r2SCAN predicts that substitutional cadmium on the bismuth site (site 2 of 2) in Bi2 Ca1 O6 Zr1 in R3, No. 146 (1 of 8 replaced) has an a of 5.859 Å, a c-axis lattice parameter of 14.93 Å, a mean dopant–neighbour distance over the 6 closest atoms of 2.392 Å and a ΔV/V (per-atom volumes) of -2.101 %. r2SCAN predicts that substitutional platinum on the aluminum site (site 4 of 5) in titanium trialuminide (TiAl3) in I4/mmm, No. 139 (4.17% Pt substitution) has an a of 3.866 Å, a c-axis lattice parameter of 33.37 Å, a mean dopant–neighbour distance over the 12 closest atoms of 2.769 Å and a ΔV/V (per-atom volumes) of -0.066 %. r2SCAN gives substitutional tellurium on the bromine site (next to 2 K, 3 Rb and 1 Tl) in Br4 K1 Rb2 Tl1 in P2/m, No. 10 (1 of 16 replaced) an a of 8.313 Å, a cell length b of 4.827 Å, a c-axis lattice parameter of 8.307 Å, a mean dopant–neighbour distance over the 6 closest atoms of 3.479 Å and a ΔV/V (per-atom volumes) of 0.805 %. r2SCAN+D3(BJ) predicts that substitutional boron on the gallium site in β-gallium monosulfide in P63/mmc, No. 194 (1 of 16 replaced) has an a of 3.545 Å, a c-axis lattice parameter of 15.41 Å, a mean dopant–neighbour distance over the 4 closest atoms of 2.044 Å and a ΔV/V (per-atom volumes) of -2.476 %. r2SCAN gives Cd2 Hg1 S4 Zn1 in Pm, No. 6 an a of 6.678 Å, a cell length b of 4.058 Å and a c-axis lattice parameter of 7.072 Å. r2SCAN predicts that TlCu3S2 in C2/m has an a of 14.43 Å, a cell length b of 3.809 Å, a c-axis lattice parameter of 8.404 Å, a ρ of 7.076 g/cm^3, a mean nearest-neighbour distance of 2.423 Å and an angle β between the conventional lattice vectors a and c of 111.0 deg. When it is measured, a = 14.63, b = 3.863, c = 8.298 Å (experimental cell quoted from ICSD 23290, on the paper's own axes). r2SCAN gives substitutional lead on the tantalum site in Sn1 Ta2 in I4/mmm, No. 139 (1 of 18 replaced) an a of 3.562 Å, a c-axis lattice parameter of 9.126 Å, a mean dopant–neighbour distance over the 14 closest atoms of 3.170 Å and a ΔV/V (per-atom volumes) of 1.765 %. PBEsol gives Ag1 Al6 Cu2 Pt1 in Cm, No. 8 an a of 7.279 Å, a cell length b of 4.222 Å, a c-axis lattice parameter of 10.18 Å, a ρ of 6.284 g/cm^3, a mean nearest-neighbour distance of 2.476 Å and an average distance d_avg from Ag to the 11 nearest atoms of 2.749 Å. r2SCAN predicts that TiVSi in P4/nmm has an a of 3.530 Å, a c-axis lattice parameter of 6.940 Å, a ρ of 4.873 g/cm^3, a mean nearest-neighbour distance of 2.540 Å and an average distance d_avg from Ti to the 5 nearest atoms of 2.595 Å. r2SCAN gives Mg2Rh2Al in P4/mbm an a of 6.300 Å and a c-axis lattice parameter of 4.125 Å. r2SCAN predicts that Ag8 I1 S4 Sn4 Te11 Zn4 in P1, No. 1 has an a of 8.800 Å, a cell length b of 11.51 Å and a c-axis lattice parameter of 11.52 Å. r2SCAN predicts that Ag3 As2 Fr1 Rb2 in R-3m, No. 166 has an a of 6.268 Å and a c-axis lattice parameter of 22.05 Å.